Simulation summary

compound	space group	system	method	cell volume per atom [A^3/atom]	observed
rhombohedral CuK4P2	R-3m	-	PBEsol	32.4	-
monoclinic GeSi3O8	P2/m	-	PBE	8.5	-
Cd3HgSe4	P-43m	-	optB86b-vdW	29.2	-
orthorhombic NiFeGeO4	Pnma	-	PBE+U	11.6	-
monoclinic Si5GeN8	Pm	ε_biax = +4.5% in the (001) plane	MACE-MPA-0 (machine-learned potential)	11.5	-
orthorhombic NbScN2O	Cmmm	ε_[010] = +1%, uniaxial	PET-OMAD-S (machine-learned potential)	16.1	-
Ge3Si5	Amm2	-2% biaxial strain in the (100) plane	GFN1-xTB (tight binding)	22.3	-
rhombohedral OsPbAs2	R3m	under an applied pressure of 4 GPa	PBEsol	24.2	-
tetragonal Sn4CdS2Te3	I4mm	-	PBEsol	27.7	-
rhombohedral Ag3Pd3Ge2	R-3m	under an applied pressure of 4 GPa	PBE	16.0	-
MgV2O4	I41/a	-	PBE+U	11.2	MgV2O4 (Fd-3m): volume 10.66 Å³/atom (diffraction)
orthorhombic VNbSi2	Immm	-	PBEsol	14.1	-
Heusler Ni2MnGe	-	-	PBE	12.2	-
MgPdGa6	P4/mmm	-	PBE	19.0	-
rhombohedral Zn4MgS5	R3m	under an applied pressure of 8 GPa	PET-MAD-S 1.6 (machine-learned potential)	18.4	-
tetragonal AlZrNbN3	I4mm	-	PBE	10.6	-
Ta2CrB2	P4/mbm	-	PBE	11.4	-
monoclinic MoWS2Te2	Cm	ε_biax = +1.5% in the (100) plane	rev-vdW-DF2	22.7	-
monoclinic SnGe2SiO8	C2/m	ε_biax = +3% in the (001) plane	rigid-ion Morse (force field)	10.1	-
trigonal Al5BN6	P3m1	under an applied pressure of 10 GPa	MACE-MPA-0 (machine-learned potential)	9.5	-
tetragonal TaAlSr2O6	P4/mmm	-	SevenNet-0 (machine-learned potential)	12.4	-
tetragonal TiZrBa2O6	P4/mmm	space group Pmm2 prior to optimization	SevenNet-l3i5+D3(BJ) (machine-learned potential)	14.0	-
tetragonal NbFeSr2O6	P4/mmm	-	MACE-MPA-0 (machine-learned potential)	13.2	-
MgSnGe2Sb4	Cm	-	PET-MAD-S 1.6 (machine-learned potential)	26.4	-
monoclinic In2HgMg2Si	Pm	-	MACE-MPA-0 (machine-learned potential)	23.0	-
orthorhombic TiHf3O8	Amm2	-	PBEsol	10.5	-
cubic AlN	F-43m	ε_biax = +1% in the (111) plane	MEAM (force field)	10.5	unstrained AlN (P63mc): volume 10.43 Å³/atom (diffraction)
rhombohedral PbGe2C	R3m	-	AM05	21.0	-
trigonal MoVTaC3	P3m1	-	MACE-MPA-0 (machine-learned potential)	10.3	-
hexagonal YCl3	P63/m	under an applied pressure of 3 GPa	r2SCAN	22.4	YCl3 (C2/m) at ambient pressure: volume 31.05 Å³/atom (diffraction)
orthorhombic Ti3HfN4	Cmmm	ε_biax = +3% in the (100) plane	GFN1-xTB (tight binding)	9.7	-
Be2NiZnAl2	Pm	at 4 GPa	MACE-MPA-0 (machine-learned potential)	12.6	-